NiO (nickel monoxide) [R-3m], uniaxial [0001] strain of +2.4%; SCAN; largest spin moment on one atom 1.571 μB [measured: unstrained NiO (rhombohedral, R-3m): ordered moment = 2 μB (for Ni, neutron diffraction)]
GeBi2Sb2Te7 [P3m1]; LDA (remark: doubtful: the gap is so narrow that the bands may be inverted); electron effective mass 0.10 m_e
LaNbO4 (lanthanum orthoniobate) [P2/c]; PBEsol; calculated smallest direct gap 3.579 eV [measured: LaNbO4 (C2/c): optical gap = 4.35 eV (from a fit that allows for excitons, at an unstated temperature, by diffuse reflectance, on a powder)]
Sr2TiSnO6 [Fm-3m]; PBEsol (remark: doubtful); hole mass (harmonic mean over directions) 1.091 m_e
NaScF4 [P-6], +2% biaxial strain in the (11-20) plane, other dimensions held; PBEsol; calculated band gap 5.9 eV
MnPtNi2 [Pmm2], +1% biaxial strain in the (001) plane; PBEsol; volume 12 Å³/atom
CdZnSSe [P3m1], ε_biax = -2.4% in the (0001) plane; Stillinger-Weber (force field); lowest optical phonon at the zone centre (negative if imaginary) 89.84 cm⁻¹
LaAs [F-43m]; PBE+D3; calculated smallest direct gap 1.378 eV
CuGaPCl [I2_12_12_1], -1.5% biaxial strain in (001), no Poisson relaxation; PBE; hole mass (harmonic mean over directions) 0.645 m_e; energy relative to the unstrained cell 2.559 meV/atom; mean in-plane stress, positive in tension -1.171 GPa
MgCdIn4O8 [F-43m]; PBE; volume 14 Å³/atom
Sn4S7Se [P3m1], +3% uniaxial strain along [0001]; PBEsol+D3(BJ); hole mass (harmonic mean over directions) 0.517 m_e
SiGe [P3m1]; rev-vdW-DF2; calculated smallest direct gap 0.467 eV
Li2TiMoO6 [R3], with the lattice vectors of Li2ZrMoO6; HSE06; calculated smallest direct gap 4.508 eV
YGaN2 [P3m1]; PBE+D2 (remark: doubtful); hole mass (harmonic mean over directions) 1.667 m_e
NiS (nickel monosulfide) [P6_3/mmc], with the lattice vectors of NiSe; r2SCAN (remark: doubtful); magnetic moment 0.8 μB/atom
WMoS2Te2 [P3m1]; PBE+D3(BJ); volume 20 Å³/atom